Computed values

Cd2Zn4S2TeSe3 in C2 (at the lattice parameters of Mg2Zn4S2TeSe3) was studied in MN12-SX, where its calculated band gap equals 1.94 eV.
Ba2SrZnS4 in P2/m was studied in DFT-r2SCAN, where its calculated band gap equals 2.04 eV.
In2GaN3 in P-3m1 (+1.5% uniaxial strain along [0001]) was studied in GW (G0W0 from HSE06), where its calculated band gap equals 1.45 eV.
Within DFT-HSE06, Pt4NiPd3Si4 in I-42m is found to have a calculated band gap of 0.00 eV.
Within DFT-HSE06, ordered LiZnAs0.5P0.5 in Cm (-1.2% axial strain in the [100] direction) is found to have a calculated band gap of 1.66 eV.
Al2BP3 in I-4m2 ([110]–[001] shear strain: +4.5%) was studied in MGGAC, where its calculated band gap equals 1.54 eV.
Within MS2, NbAu in P4/nmm is found to have a calculated band gap of 0.00 eV.
CaPb2BrCl5 in Cm was studied in DFT-r2SCAN, where its calculated band gap equals 4.22 eV.
CuAu-ordered CuInS2 in P-4m2 was studied in sX-LDA, where its calculated band gap equals 1.22 eV. In experiments on CuInS2 (chalcopyrite, I-42d), the band gap is 1.53 eV (300 K).
Si4C3Ge in P-43m was studied in MS2, where its calculated band gap equals 0.00 eV.
ordered Si1.5Ge1.5N4 in R-3m was studied in DFT-HSE06, where its calculated band gap equals 4.05 eV.
FeNi2Te4 in C2/m (+3% (001) biaxial strain) was studied in DFT (LDA), where its calculated band gap equals 0.00 eV.
TiTaMg2 in P4/mmm (at the lattice parameters of TiTaIn2) was studied in DFT-r2SCAN, where its calculated band gap equals 0.00 eV.
Within HSE06+D3(BJ), ordered La2Te0.5Se1.5S in Pm is found to have a calculated band gap of 2.02 eV.
Rb2AuCuSe2 in C2/m (at the lattice parameters of Rb2AuCuTe2) was studied in B1WC, where its calculated band gap equals 2.39 eV.
Within HISS+SOC, Li2GeI4 in C2/m is found to have a calculated band gap of 2.87 eV.
NbRhCu4 in F-43m was studied in M06-SX, where its calculated band gap equals 0.00 eV.
Mg2ScAl3O8 in Cm was studied in DD-r2SCANH+SOC, where its calculated band gap equals 6.70 eV.
PbSbO2I in P21/m was studied in AM05, where its calculated band gap equals 2.15 eV. Experiment gives PbSbO2I (alloy, I4/mmm) a band gap of 2.48 eV (UV/Vis diffuse reflectance).
Within HISS, NbSn in P213 is found to have a calculated band gap of 0.00 eV.
Zn2SnGeP4 in I-4 was studied in MN15, where its calculated band gap equals 3.20 eV.
Within DFT-HSE06, Al3PAs2 in P63mc is found to have a calculated band gap of 2.36 eV.
Within HSE03, YScAu2Ga2 in P-3m1 (at the lattice parameters of YScCu2Ga2) is found to have a calculated band gap of 0.00 eV.
Within HSE12s, NbMoAg2Al4 in P-4m2 is found to have a calculated band gap of 0.00 eV.